First-principles data

| formula | symmetry | case | experimental value | method | remark | result |
|---|---|---|---|---|---|---|
| Y2AlN3 | C2/m | - | - | r2SCAN+SOC | doubtful | electron effective mass m* 0.30 m_e |
| MoNbS$_{3}$Se | P3m1, no. 156 | at a pressure of 2 GPa | - | rev-vdW-DF2 | - | electronic DOS in a window of about ±0.2 eV centered on the Fermi energy 0.470 states/eV per atom |
| CuAg2TeS3Cl | Cm | - | - | PBEsol0 | - | theoretical lowest direct band-gap energy E$_{dir}$ 2.501 eV |
| Bi$_{2}$P$_{2}$Se$_{3}$ | R$\bar{3}$m, no. 166 | - | - | RPBE | - | theoretical band gap 0.00 eV |
| NiAuO$_{2}$ | P$\bar{4}$m2, no. 115 | - | - | TPSS | - | electronic DOS in a window of about ±0.2 eV centered on the Fermi energy 0.613 states/eV per atom |
| cubic PbCsBr$_{3}$ | Pm$\bar{3}$m, no. 221 | sheared by +3% between the [110] and [001] axes | - | GLLB-SC | - | electron effective mass m* 0.24 m_e |
| SnZrTe$_{4}$ | - | 2D sheet, isotropic in-plane strain of -2% | - | GGA-PBE | - | average nearest-neighbour interatomic distance 2.909 Å; geometric thickness (center to center of the outermost atoms) 3.641 Å; minimum first-shell distance around Zr 2.896 Å; longest Zr bond length in the first coordination shell 2.906 Å |
| Ni$_{2}$CoSi$_{6}$ | Immm, no. 71 | - | - | r²SCAN | - | volume 12.7 A^3/atom |
| Co$_{2}$La$_{2}$O$_{3}$Se$_{2}$ | I4/mmm, no. 139 | antiferromagnetic order between adjacent (101) planes | Co2La2O3Se2 (I4/mmm): volume 16.84 Å³/atom (300 K, diffraction) | GGA-PBE | - | volume 16.9 A^3/atom |
| CoI$_{2}$ | P$\bar{3}$m1, no. 164 | - | - | LDA | - | net spin moment 0.33 μ_B/atom |
| FeBiLaScO$_{6}$ | R3, no. 146 | +0.8% (0001) biaxial strain | - | GGA-PBEsol | - | out-of-plane strain ε$_{⊥}$ for the (0001) orientation -0.885 % |
| SnTiSr$_{2}$O$_{6}$ | Fm$\bar{3}$m, no. 225 | - | - | LAK | doubtful | hole effective mass (harmonic mean over directions) 1.147 m_e |